First-principles data

In₂BN (space group Pma2) by r²SCAN+rVV10 -> transport spin polarization (negative if minority spins dominate) 0.0 %, root-mean-square band velocity at EF 11.07 10⁵ m/s, lowest plasma frequency ωp along any direction 0.82 eV, resistivity scaling figure of merit ρ0 × λ 15.5 10⁻¹⁶ Ω m², ρλ figure of merit along the optimum axis 9.8 10⁻¹⁶ Ω m², product of bulk resistivity and mean free path along the least favourable axis 429.0 10⁻¹⁶ Ω m²
Ga3SbTe2 (space group P3m1) by r²SCAN+rVV10 with independent particles and HSE06's gap, where absorption reaches 1 per μm -> E(α = 1 μm⁻¹) 0.83 eV
Eu₃Rh₈B₆ (space group Fmmm) by PBEsol, Reuss's bound at 300 K -> PBEsol-calculated K_Reuss at room temperature 181.4 GPa
LiZrOsSn (space group F-43m) by r2SCAN meta-GGA -> D_calc 9.95 g/cm^3, cohesive energy (E_coh) 5.08 eV per atom, DOS(EF) 1.059 per eV per atom
BaNbVO6 (space group Pc) by r2SCAN meta-GGA -> largest squared coupling factor of the longitudinal thickness mode 16.2 %, maximum longitudinal piezoelectric coefficient d33 33.4 pC/N, maximum longitudinal piezoelectric constant e33 1.58 C/m2, highest e31,f of a substrate-clamped film 1.69 C/m2, largest g33 over all crystal orientations 193.7 mV m/N, maximum energy harvesting figure of merit e31,f²/ε 19.8 GPa
Na₂PtCuH₆ (space group Fm-3m) by r2SCAN meta-GGA -> theoretical band gap 0.00 eV
Lu₂Zr₃O₉ (space group P1) by r²SCAN, of the electrons alone, at long wavelengths -> refractive index n 2.132, birefringence magnitude 0.037
AuBr (space group Cmme) by r2SCAN meta-GGA -> electron effective mass m* 0.59 m_e
LaB₂C₂ (space group P4/mbm) by PBEsol, quasi-harmonic to first order -> orientationally averaged linear TEC α at room temperature (GGA-PBEsol) 5.2 ppm/°C, mean linear CTE (300–1000 K, PBEsol) 6.5 ppm/°C, Grüneisen γ (PBEsol, 300 K) 1.13, PBEsol temperature derivative of pressure at constant volume at room temperature 2.41 MPa/K
MgCN2 (space group R-3m) by HSE06 hybrid DFT -> theoretical band gap 5.08 eV
ReAuP₄ (space group C2/m), without spin polarization by r2SCAN meta-GGA -> volume per atom 17.1 A^3/atom
Ac₂O₃ (space group P-3m1) by r²SCAN+rVV10 -> volume per atom 18.1 A^3/atom; vs measured: volume = 18.16 Å³/atom (diffraction)
La₂URu₃ (space group P6₃/mmc) by r2SCAN meta-GGA (remark: the magnetic order is undecided) -> maximum atomic magnetic moment μ_max 0.36 Bohr magnetons, net magnetization 0.03 T, absolute DOS spin polarization at EF 24 %, lowest energy among non-FM spin configurations, referenced to FM -0.1 meV per magnetic atom
K₂BeF₄ (space group Pnma) by r²SCAN+rVV10 -> heat of formation -3.36 eV per atom
Bi₂MoO₆ (space group Fmm2) by HSE06 hybrid DFT -> optical dielectric constant 5.05, lowest Γ-point optical vibrational wavenumber 48 cm⁻¹, maximum zone-center phonon frequency with LO-TO splitting 912 cm⁻¹
Li3BiS3 (space group Pmn21) by r²SCAN+rVV10 -> energy separation to the next band at the valence band maximum 0.11 eV, smallest splitting between the lowest and next conduction bands near the conduction band minimum 0.00 eV, minimum VB1–VB2 splitting over states near the VBM 0.00 eV, electron effective mass averaged in the layer plane 0.21 m_e
LaAcI₂ (space group P-3m1) by r2SCAN meta-GGA -> heat of formation -1.23 eV per atom
NaCu₃O₂ (space group Ibam) by r2SCAN meta-GGA -> highest hole effective mass in any crystal direction 5.127 m_e, energy separation to the next band at the valence band maximum 0.02 eV, average effective mass of the heavier carrier 1.53 m_e
Ta₂CS₂ (space group P6₃/mmc) by r²SCAN+rVV10 -> theoretical band gap 0.00 eV
PtCd4 (space group Im-3m) by r2SCAN meta-GGA -> volume per atom 24.1 A^3/atom
InSiTe₃ (space group R-3) by rev-vdW-DF2 -> magnetic moment 0.00 Bohr magnetons per atom
LuTeCl (space group Pmmn) by HSE06 hybrid DFT -> theoretical band gap 1.74 eV
NbW₃ (space group P4/mmm) by PBEsol, Reuss's bound at 300 K -> PBEsol-calculated K_Reuss at room temperature 280 GPa
KYSiS4 (space group P21) by HSE06 hybrid DFT -> theoretical band gap 3.82 eV
Ba₄O₃Cl₂ (space group P-62m) by r²SCAN+rVV10 -> heat of formation -2.73 eV per atom
TlGaS₂ (space group I4/mcm) by HSE06 hybrid DFT -> theoretical Eg (direct) 1.33 eV, D_calc 5.76 g/cm^3, signed distance to the hull of all other phases (positive above) 47 meV atom⁻¹; vs measured: TlGaS2 (C2/c): density = 5.72 g/cm³ (single crystal, 293 K); TlGaS2 (monoclinic, C2/c): smallest direct gap = 2.62 eV (single crystal, low temperature, exciton peak plus estimated exciton binding energy, exciton absorption)
SiB₄P₃ (space group P-43m) by DFT (PBEsol) -> Allen–Dynes logarithmic average frequency 50.0 meV, λL (clean limit) 50 nm, ξ_clean 138 nm, spread of SC gap Δ(k) over the FS 21 %, twice the first moment of the Eliashberg function α²F(ω) 2106 meV²
CuSi₂P₃ (space group Imm2) by HSE06 hybrid DFT -> volume per atom 17.9 A^3/atom
LiNi4O5 (space group I4/m) by r2SCAN meta-GGA -> heat of formation -1.30 eV per atom
ScSbCl6 (space group R3) by HSE06 hybrid DFT -> theoretical band gap 4.31 eV
Na3(SeO3)F (space group R3m) by r²SCAN, of the electrons alone, at long wavelengths -> refractive index n 1.525, birefringence magnitude 0.060
AgBiI4 (space group Imma) by HSE06 hybrid DFT -> theoretical Eg (direct) 2.14 eV; vs measured: AgBiI4 (alloy, Fd-3m): smallest direct gap = 1.8 eV (film, UV-vis absorption)